DFT results

[PBEsol] GaAl2NP2 (P3m1), -1.5% biaxial strain in the (0001) plane: volume = 16 Å³/atom
[PET-OMAD-S (machine-learned potential)] LuTl3 (Pm-3m): volume = 25 Å³/atom; vs lab value: volume = 25.18 Å³/atom (diffraction)